First-principles data

Crystal; Symmetry; Case; Functional; Result; experimental value
rock-salt cesium fluoride; -; -; DFT-PBEsol; "unit cell dimension a 5.979 Å; ρ 4.720 g/cc; average nearest-neighbor distance ⟨dNN⟩ 2.990 Å"; a = 6.008 Å, density 4.64 g/cm³ (single crystal)
FeCo4; C2/m; +1% uniaxial strain along [100]; DFT-PBEsol; "unit cell dimension a 8.223 Å; cell length b 2.465 Å; cell parameter along the c axis 6.035 Å; ρ 9.125 g/cc; average nearest-neighbor distance ⟨dNN⟩ 2.432 Å; smallest first-neighbour distance of iron 2.460 Å"; -
AuAg; R-3m; R-3m before relaxation; DFT-PBE; "unit cell dimension a 2.913 Å; cell parameter along the c axis 29.13 Å; ρ 14.19 g/cc; average nearest-neighbor distance ⟨dNN⟩ 2.913 Å; smallest separation between any gold atom and another atom 2.913 Å"; -
AgCuSe; P4/nmm; +1.5% uniaxial strain along [110]; DFT-PBEsol; "unit cell dimension a 4.078 Å; cell parameter along the c axis 6.095 Å; ρ 8.207 g/cc; average nearest-neighbor distance ⟨dNN⟩ 2.610 Å; smallest first-neighbour distance of silver 2.689 Å; distance from silver to the furthest atom in its first coordination sphere 2.933 Å"; "unstrained AgCuSe (tetragonal, P4/nmm): density 7.91 g/cm³; unstrained AgCuSe (eucairite, P4/nmm): a = 4.07, c = 6.29 Å"
Sc3Ga2AlN6; Cm; external pressure of 12 GPa; DFT-r2SCAN; "unit cell dimension a 11.03 Å; cell length b 3.319 Å; cell parameter along the c axis 7.561 Å; ρ 4.639 g/cc; average nearest-neighbor distance ⟨dNN⟩ 1.936 Å; smallest first-neighbour distance of nitrogen 1.816 Å"; -
TiPdSi2; Pmn21; -0.5% [001] uniaxial strain; DFT-PBEsol; "unit cell dimension a 3.915 Å; cell length b 5.736 Å; cell parameter along the c axis 5.016 Å; ρ 6.205 g/cc; average nearest-neighbor distance ⟨dNN⟩ 2.523 Å; smallest first-neighbour distance of silicon 2.502 Å"; -
Rb2GeS3; C2/m; (100)-plane biaxial strain: +1%; DFT-PBE; "unit cell dimension a 13.78 Å; cell length b 7.072 Å; cell parameter along the c axis 9.980 Å; ρ 2.869 g/cc; average nearest-neighbor distance ⟨dNN⟩ 2.607 Å; smallest first-neighbour distance of sulfur 2.187 Å"; -
SiGe; P3m1; +0.8% biaxial strain in the (0001) plane; DFT-PBE; "unit cell dimension a 3.993 Å; cell parameter along the c axis 12.96 Å; ρ 3.740 g/cc; average nearest-neighbor distance ⟨dNN⟩ 2.416 Å; smallest first-neighbour distance of germanium 2.428 Å; distance from germanium to the furthest atom in its first coordination sphere 2.504 Å"; -
FeNiB2; Pmc21; +1.6% uniaxial strain along [010]; DFT-PBEsol; "unit cell dimension a 3.025 Å; cell length b 3.964 Å; cell parameter along the c axis 5.151 Å; ρ 7.321 g/cc; average nearest-neighbor distance ⟨dNN⟩ 1.961 Å; smallest first-neighbour distance of boron 1.835 Å"; -
KScSn2O6; P4/mmm; -; DFT-PBEsol; "unit cell dimension a 3.976 Å; cell parameter along the c axis 8.030 Å; ρ 5.460 g/cc; average nearest-neighbor distance ⟨dNN⟩ 2.148 Å; smallest first-neighbour distance of oxygen 1.995 Å; distance from oxygen to the furthest atom in its first coordination sphere 2.023 Å"; -
HgZnO2; Cmmm; +2.4% [100] uniaxial strain; DFT-PBE; "unit cell dimension a 8.244 Å; cell length b 9.234 Å; cell parameter along the c axis 3.364 Å; ρ 7.729 g/cc; average nearest-neighbor distance ⟨dNN⟩ 2.066 Å; smallest first-neighbour distance of zinc 1.990 Å"; -
Nb3WO8; P2/m; external pressure of 20 GPa; DFT-PBE; "unit cell dimension a 4.700 Å; cell length b 2.767 Å; cell parameter along the c axis 9.941 Å; ρ 7.586 g/cc; average nearest-neighbor distance ⟨dNN⟩ 1.961 Å; smallest first-neighbour distance of oxygen 1.936 Å"; -
Ga2NP; P3m1; (0001)-plane biaxial strain: -1.5%; DFT-PBEsol; "unit cell dimension a 3.461 Å; cell parameter along the c axis 17.49 Å; ρ 5.064 g/cc; average nearest-neighbor distance ⟨dNN⟩ 2.080 Å; smallest first-neighbour distance of phosphorus 2.234 Å; distance from phosphorus to the furthest atom in its first coordination sphere 2.364 Å"; -
Ta3NbC4; C2/m; -; DFT-PBE; "unit cell dimension a 10.51 Å; cell length b 3.167 Å; cell parameter along the c axis 5.488 Å; ρ 12.63 g/cc; average nearest-neighbor distance ⟨dNN⟩ 2.235 Å; ∠(a, c) of the conventional cell 100.0 deg"; -
WTi3O8; P2/m; -; DFT-PBEsol; "unit cell dimension a 4.675 Å; cell length b 2.904 Å; cell parameter along the c axis 9.340 Å; ρ 5.965 g/cc; average nearest-neighbor distance ⟨dNN⟩ 1.940 Å; ∠(a, c) of the conventional cell 90.90 deg"; -
NbReS2Se2; P-6m2; +2% [1-100] uniaxial strain; r2SCAN+D3(BJ); "unit cell dimension a 3.391 Å; cell parameter along the c axis 12.28 Å; ρ 6.912 g/cc; average nearest-neighbor distance ⟨dNN⟩ 2.487 Å; smallest first-neighbour distance of rhenium 2.403 Å; distance from rhenium to the furthest atom in its first coordination sphere 2.421 Å"; -
NiCuIn; P3m1; -; DFT (LDA); "unit cell dimension a 4.212 Å; cell parameter along the c axis 5.227 Å; ρ 9.806 g/cc; average nearest-neighbor distance ⟨dNN⟩ 2.545 Å"; -
CeLaTa2Te2; P4mm; -; DFT-PBE; "unit cell dimension a 4.154 Å; cell parameter along the c axis 10.27 Å; ρ 8.401 g/cc; average nearest-neighbor distance ⟨dNN⟩ 3.028 Å"; -
rutile titanium dioxide; -; (001)-plane biaxial strain: -0.75%; DFT-PBE; "unit cell dimension a 4.612 Å; cell parameter along the c axis 2.982 Å; ρ 4.182 g/cc; average nearest-neighbor distance ⟨dNN⟩ 1.961 Å; smallest first-neighbour distance of oxygen 1.961 Å; distance from oxygen to the furthest atom in its first coordination sphere 1.987 Å"; unstrained TiO2 (rutile, P42/mnm): a = 4.594, c = 2.958 Å (298 K), density 4.25 g/cm³
alpha-molybdenum digermanide; -; (001)-plane biaxial strain: +3%; DFT-PBEsol; "unit cell dimension a 6.512 Å; cell length b 3.538 Å; cell parameter along the c axis 8.421 Å; ρ 8.258 g/cc; average nearest-neighbor distance ⟨dNN⟩ 2.604 Å; smallest first-neighbour distance of molybdenum 2.554 Å"; "MoGe2 (Pnma): a = 6.343, b = 3.451, c = 8.582 Å (diffraction, on the paper's own axes); unstrained MoGe2 (β, MoSi2 type, I4/mmm): density 8.91 g/cm³ (calculated from X-ray cell)"
HfZr3CN3; R3m; (0001)-plane biaxial strain: +1.2%; DFT-PBE; "unit cell dimension a 3.299 Å; cell parameter along the c axis 31.73 Å; ρ 8.432 g/cc; average nearest-neighbor distance ⟨dNN⟩ 2.296 Å; smallest first-neighbour distance of nitrogen 2.275 Å; distance from nitrogen to the furthest atom in its first coordination sphere 2.379 Å"; -
Mo4S3Se4Te; Pm; -; rev-vdW-DF2; "unit cell dimension a 5.669 Å; cell length b 3.280 Å; cell parameter along the c axis 12.91 Å; ρ 6.388 g/cc; average nearest-neighbor distance ⟨dNN⟩ 2.481 Å; ∠(a, c) of the conventional cell 90.67 deg"; -
Cu3TaAs2I2; Cmm2; -; DFT-PBEsol; "unit cell dimension a 8.070 Å; cell length b 8.157 Å; cell parameter along the c axis 5.800 Å; ρ 6.744 g/cc; average nearest-neighbor distance ⟨dNN⟩ 2.449 Å; smallest first-neighbour distance of copper 2.376 Å"; -
ScNiSi3; Cmmm; -; DFT-PBE; "unit cell dimension a 3.843 Å; cell length b 20.75 Å; cell parameter along the c axis 3.831 Å"; -
MgCdZn4O6; Cm; -2.4% [010] uniaxial strain; DFT-PBE; "unit cell dimension a 17.67 Å; cell length b 3.258 Å; cell parameter along the c axis 5.396 Å; ρ 5.283 g/cc; average nearest-neighbor distance ⟨dNN⟩ 2.006 Å; smallest first-neighbour distance of magnesium 1.945 Å"; -
HfZr3N4; Cmmm; (010)-plane biaxial strain: -0.8%; DFT-PBE; "unit cell dimension a 6.431 Å; cell length b 9.194 Å; cell parameter along the c axis 3.212 Å; ρ 8.888 g/cc; average nearest-neighbor distance ⟨dNN⟩ 2.262 Å; smallest first-neighbour distance of zirconium 2.273 Å"; -
thiospinel nickel cobalt sulfide; -; -; DFT-PBEsol; "unit cell dimension a 9.197 Å; ρ 5.206 g/cc; average nearest-neighbor distance ⟨dNN⟩ 2.160 Å; smallest first-neighbour distance of cobalt 2.219 Å; distance from cobalt to the furthest atom in its first coordination sphere 2.219 Å"; a = 9.387 Å (X-ray powder diffraction)
Ga3P2As; P3m1; -; DFT-PBEsol; "unit cell dimension a 3.896 Å; cell parameter along the c axis 9.543 Å; ρ 4.580 g/cc; average nearest-neighbor distance ⟨dNN⟩ 2.367 Å; smallest first-neighbour distance of gallium 2.351 Å; distance from gallium to the furthest atom in its first coordination sphere 2.446 Å"; -
MgZnSSe; P3m1; -; DFT-PBE; "unit cell dimension a 4.038 Å; cell parameter along the c axis 26.48 Å; ρ 3.566 g/cc; average nearest-neighbor distance ⟨dNN⟩ 2.448 Å; smallest first-neighbour distance of magnesium 2.459 Å; distance from magnesium to the furthest atom in its first coordination sphere 2.590 Å"; -
Sm2CrFe3; P63/mmc; -; DFT-PBE; "unit cell dimension a 5.332 Å; cell parameter along the c axis 8.201 Å"; -
InScO3; C2/m; -; DFT-PBEsol; "unit cell dimension a 11.96 Å; cell length b 3.212 Å; cell parameter along the c axis 6.825 Å; ρ 5.477 g/cc; average nearest-neighbor distance ⟨dNN⟩ 2.050 Å; ∠(a, c) of the conventional cell 106.0 deg"; -
La2TiBiO6; R3; external pressure of 4 GPa; DFT-PBEsol; "unit cell dimension a 5.934 Å; cell parameter along the c axis 14.21 Å; ρ 7.249 g/cc; average nearest-neighbor distance ⟨dNN⟩ 2.085 Å; smallest first-neighbour distance of titanium 1.877 Å; distance from titanium to the furthest atom in its first coordination sphere 1.877 Å"; -